SrCuSb in P-6m2, on the lattice of SrPtSb by PBEsol → theoretical energy band gap 0.00 eV
SrAg$_{5}$ in #191, -3% biaxial strain parallel to (11-20) by LDA → theoretical energy band gap 0.00 eV
AlGaP2O8 in Cm by r2SCAN → theoretical energy band gap 4.48 eV
InAl$_{3}$P$_{2}$Sb$_{2}$ in #160 by r²SCAN+rVV10 → theoretical energy band gap 0.86 eV
MnSbO2I in P21/m by r²SCAN0 (remark: not the ground state) → theoretical energy band gap 3.79 eV
tetragonal barium metaplumbate in #140 by PBE0 → theoretical energy band gap 1.02 eV
LiSc$_{2}$TaO$_{6}$ in #146, +2.25% biaxial strain parallel to (0001) by QSGW → theoretical energy band gap 7.47 eV
HfTi2GeC4 in P3m1 by PBEsol → theoretical energy band gap 0.66 eV
KNa$_{2}$POS$_{3}$ in #8, +3% biaxial strain parallel to (001) by PBEsol → theoretical energy band gap 3.04 eV
ZrS$_{3}$ (zirconium trisulfide) in #11, uniaxially strained by -2% along [100] by revM11 → theoretical energy band gap 7.03 eV [measured: unstrained ZrS3 (monoclinic, P21/m): optical gap = 2.17 eV (single crystal, optical transmission)]
Ba$_{3}$SrNb$_{2}$O$_{9}$ in #164, -1.2% biaxial strain parallel to (0001) by LDA → theoretical energy band gap 3.00 eV
InGaSc2N4 in R3m by LDA → theoretical energy band gap 1.44 eV
RbO in #64 by r²SCAN+D3(BJ)-ATM → theoretical energy band gap 2.58 eV
HfTi$_{2}$InC in #123 by PBEsol → theoretical energy band gap 0.00 eV
NaAgS in #129 by B3PW91 → theoretical energy band gap 1.69 eV
LaThSe$_{4}$Cl$_{4}$ in #5 by r²SCAN+D3(BJ) → theoretical energy band gap 0.00 eV
Rh2O3(II)-type gallium oxide, uniaxially strained by -2% along [001] by evGW0@PBEsol → theoretical energy band gap 4.54 eV [measured: unstrained Ga2O3 (beta, monoclinic, C2/m): band gap = 4.85 eV]
V$_{3}$GaO$_{6}$ in #146 by HSE06 (remark: doubtful) → theoretical energy band gap 1.89 eV
Al$_{2}$Sc$_{3}$N$_{5}$ in #12 by LC-ωPBE → theoretical energy band gap 6.40 eV
CsScO$_{2}$ in #129 by LDA → theoretical energy band gap 3.41 eV
CaO$_{2}$ (calcium peroxide) in #63 by r2SCAN → theoretical energy band gap 2.82 eV
tetragonal hafnium oxide, uniaxially strained by +1% along [110] by HSE06 → theoretical energy band gap 6.29 eV [measured: HfO2 (phase not stated): band gap = 6.0 eV (gate dielectric)]
K$_{3}$Ca$_{2}$F$_{7}$ in #139 by PBE0 → theoretical energy band gap 8.88 eV
LuAlBr$_{6}$ in #5 by r²SCAN0 → theoretical energy band gap 5.79 eV